Ba2TbSbO6 (Fm-3m): theory against experiment

Volume. Calculations give 15.57 Å³/atom with MACE-MPA-0 (machine-learned potential), 14.96 Å³/atom with DFT (PBEsol), 15.13 Å³/atom with DFT (r2SCAN), 15.05 Å³/atom with hybrid DFT (HSE06) and 15.59 Å³/atom with SevenNet-l3i5 (machine-learned potential). In the lab it is 15.09 Å³/atom (diffraction).

Lattice constant a. Calculations give 8.426 Å with DFT (PBEsol). Measurements give 8.452 Å (diffraction).